DFT results

[HSE] AlHgCsF6 (P312): lattice parameter along the a axis = 5.676 Å, unit cell dimension c = 6.272 Å
[r²SCAN] LuAlSi (Cmcm): lattice parameter along the a axis = 3.947 Å, b lattice parameter = 9.999 Å, unit cell dimension c = 5.578 Å, crystallographic density Dx = 6.941 g/cm^3, nearest-neighbor distance averaged over all atoms = 2.693 Å, shortest nearest-neighbor distance = 2.623 Å [lab value: a = 3.96, b = 10.049, c = 5.607 Å (295 K, powder X-ray diffraction, on the paper's own axes)]
[r²SCAN] Ga2AlSb3 (P31m), Bi substituting for Sb (next to 4 Ga), 1 in 18: lattice parameter along the a axis = 7.520 Å, unit cell dimension c = 7.155 Å, average distance from the impurity site to the 4 nearest atoms = 2.722 Å, change in cell volume per atom = 0.559 %
[r²SCAN] Zn2Cd4S3Se3 (Cm): lattice parameter along the a axis = 15.36 Å, b lattice parameter = 4.112 Å, unit cell dimension c = 9.848 Å
[r²SCAN] Ti2C (I41/amd): lattice parameter along the a axis = 6.098 Å, unit cell dimension c = 8.614 Å
[r²SCAN] A15 Mo3Ge, zirconium-for-molybdenum substitution, 1-in-24 replacement: lattice parameter along the a axis = 4.952 Å, average distance from the impurity site to the 14 nearest atoms = 2.902 Å, change in cell volume per atom = 1.068 %
[r²SCAN] Zn3Ca5 (Fmmm), copper-for-zinc substitution (8-fold site), 1-in-12 replacement: lattice parameter along the a axis = 10.96 Å, b lattice parameter = 10.97 Å, unit cell dimension c = 15.57 Å, average distance from the impurity site to the 8 nearest atoms = 3.233 Å, change in cell volume per atom = -0.673 %
[r²SCAN] Cs2Sr2AsBi (P4mm), tellurium-for-bismuth substitution, 1-in-4 replacement: lattice parameter along the a axis = 5.608 Å, unit cell dimension c = 8.772 Å, average distance from the impurity site to the 5 nearest atoms = 3.446 Å, change in cell volume per atom = 0.087 %
[r²SCAN] Ga2Ca5N4 (Cmce): lattice parameter along the a axis = 4.837 Å, b lattice parameter = 11.11 Å, unit cell dimension c = 14.26 Å, crystallographic density Dx = 3.432 g/cm^3, nearest-neighbor distance averaged over all atoms = 2.171 Å, shortest nearest-neighbor distance = 1.963 Å [lab value: Ga2Ca5N4 (phase not stated): density 3.42 g/cm³ (orthorhombic, X-ray density)]
[HSE] MnRb2Cl4 (I4/mmm), iodine-for-chlorine substitution (next to 1 Mn), 1-in-16 replacement: lattice parameter along the a axis = 5.097 Å, unit cell dimension c = 16.59 Å, d_avg (doped site to nearest atom) = 2.924 Å, change in cell volume per atom = 2.435 %
[r²SCAN] Ga5In3P2Sb6 (Pmm2): lattice parameter along the a axis = 4.318 Å, b lattice parameter = 4.330 Å, unit cell dimension c = 24.58 Å
[GGA-PBEsol] In2ZnRh4Fe (P4/mmm): lattice parameter along the a axis = 4.361 Å, unit cell dimension c = 6.170 Å